## VCoNiSi$_{3}$ (R3m, rhombohedral), +2.25% uniaxial strain along [1-100], other dimensions held
DFT-PBEsol results
ΔE vs. the undeformed cell: 6.545 meV per atom
uniaxial tensile stress (negative in compression): 7.107 GPa

## CdHg3Te4 (I-42m)
Stillinger-Weber (force field) results
average volume per atom: 33.8 Å³ per atom

## C$_{8}$H$_{26}$Al$_{2}$N$_{4}$ (P$\bar{1}$, triclinic), at 3 GPa
HSE06+D3(BJ) results
calculated direct gap E$_{g}$,dir: 5.258 eV
directionally averaged hole effective mass (harmonic mean): 2.832 m_e

## Pt$_{5}$Sn$_{2}$ (P4/mmm, tetragonal)
DFT-HSE06 results
DOS near E$_{F}$ (about ±0.2 eV): 0.162 states/eV per atom

## HfSnO4 (P-3m1)
rev-vdW-DF2 results
average volume per atom: 13.8 Å³ per atom

## NbVTi4Si2C8 (Pm)
DFT-r2SCAN results
DOS near E$_{F}$ (about ±0.4 eV): 0.325 states/eV per atom

## La3TiSb5 (P63/mcm), -3% uniaxial strain along [11-20], other dimensions held
DFT-r2SCAN results
mean nearest-neighbor separation: 3.017 Å
shortest Sb–neighbor distance in the first coordination shell: 2.822 Å
longest Sb bond length in the first coordination shell: 3.551 Å

## LuZrInAl (P4mm, tetragonal), on the lattice of HfZrInAl
DFT-HSE06 results
DOS near E$_{F}$ (about ±0.2 eV): 0.615 states/eV per atom
average v$_{F}$: 4.092 10⁵ m/s

## ZrAl4GeS10 (Amm2), +1% (100) biaxial strain
MN12-SX results
calculated bandgap: 1.25 eV

## C$_{6}$H$_{4}$F$_{4}$Br$_{2}$Bi$_{2}$ (P$\bar{1}$, triclinic)
rVV10 results
average volume per atom: 17.0 Å³ per atom

## LaScPd$_{2}$InGa (P2$_{1}$/m, monoclinic)
DFT-r2SCAN results
enthalpy of formation: -0.86 eV/atom

## Li$_{4}$Sr$_{4}$Bi$_{3}$Sb (I4mm, tetragonal)
evGW0@r2SCAN results
remark: doubtful: differences from other cells or methods may come from unequal k-meshes, smearings or other settings
calculated direct gap E$_{g}$,dir: 1.385 eV

## CAsF5N2OSe2 (No. 14)
DFT (LDA) results
remark: doubtful: it includes the strain energy of another functional's geometry
enthalpy of formation: -1.17 eV/atom

## MnOs$_{3}$Al$_{2}$ (Cmmm, orthorhombic), at 8 GPa
DFT-r2SCAN results
DOS near E$_{F}$ (about ±0.2 eV): 0.509 states/eV per atom
spin polarization P close to the Fermi level: 8.04 %
highest spin magnetic moment among all atomic sites: 2.732 μ_B

## K2NiF4-type dicalcium germanate (I4/mmm, tetragonal), +1% uniaxial strain along [110]
PET-OMAD-S+D3(BJ) (machine-learned potential) results
ΔE vs. the undeformed cell: 0.763 meV per atom
uniaxial tensile stress (negative in compression): 2.147 GPa

## LuAlH6 (R-3m), at 8 GPa
rev-vdW-DF2 results
remark: doubtful
CBM effective mass: 0.31 m_e

## Rh5Cu2 (Immm)
DFT-PBEsol results
DOS near E$_{F}$ (about ±0.2 eV): 1.295 states/eV per atom

## Sc$_{8}$BiSbTe$_{6}$ (Fmm2, orthorhombic), -2% uniaxial strain along [010]
DFT-HSE06 results
DOS near E$_{F}$ (about ±0.4 eV): 0.412 states/eV per atom

## RbNaRuF$_{6}$ (P312, trigonal)
WC results
net magnetization: 0.22 Bohr magnetons per atom

## rutile iridium(IV) oxide
SevenNet-l3i5 (machine-learned potential) results
average volume per atom: 11.0 Å³ per atom
expt.: volume = 10.68 Å³/atom (diffraction)

## Au$_{3}$NbTe$_{4}$ (Imm2, orthorhombic)
MVS results
DOS near E$_{F}$ (about ±0.4 eV): 0.327 states/eV per atom

## Hf$_{4}$AuCdC$_{2}$ (P$\bar{6}$m2, hexagonal)
TM results
enthalpy of formation: -0.69 eV/atom

## potassium hexafluorophosphate (R$\bar{3}$, rhombohedral)
GW (G0W0@r2SCAN) results
calculated direct gap E$_{g}$,dir: 12.65 eV

## Zr8Co2N (C2/m), +2.4% uniaxial strain along [010]
DFT-r2SCAN results
longest Zr bond length in the first coordination shell: 2.614 Å
mean transverse normal strain: -0.721 %

## VMoPt$_{14}$ (Imm2, orthorhombic)
DFT-HSE06 results
remark: doubtful: it includes the strain energy of another functional's geometry
enthalpy of formation: -0.15 eV/atom

## BaBiSe$_{2}$F (P4/nmm, tetragonal)
DFT-r2SCAN results
average volume per atom: 27.3 Å³ per atom

## Hf$_{2}$NbSb (P4/mmm, tetragonal)
DFT-HSE06 results
remark: doubtful: it includes the strain energy of another functional's geometry
enthalpy of formation: -0.42 eV/atom

## ScRhSnAl$_{4}$ (P4/mmm, tetragonal), +1% biaxial strain in the (100) plane, other dimensions held
DFT-r2SCAN results
DOS near E$_{F}$ (about ±0.2 eV): 0.304 states/eV per atom
ΔE vs. the undeformed cell: 2.896 meV per atom
average of the two in-plane principal stresses (tension taken as positive): 2.492 GPa

## Hf6C3N (C2)
rVV10 results
DOS near E$_{F}$ (about ±0.2 eV): 0.406 states/eV per atom

## Ti$_{5}$Co$_{4}$Ag (P4/mmm, tetragonal), +1% uniaxial strain along [110]
DFT-r2SCAN results
remark: doubtful
net magnetization: 0.46 Bohr magnetons per atom

## CaTiN$_{2}$ (I4$_{1}$/amd, tetragonal)
DFT (LDA) results
remark: doubtful: it includes the strain energy of another functional's geometry
enthalpy of formation: -1.86 eV/atom

## Ti$_{3}$Re$_{8}$Al (P3m1, trigonal), +3% biaxial strain in the (0001) plane, other dimensions held
DFT-PBEsol results
ΔE vs. the undeformed cell: 50.27 meV per atom
average of the two in-plane principal stresses (tension taken as positive): 15.94 GPa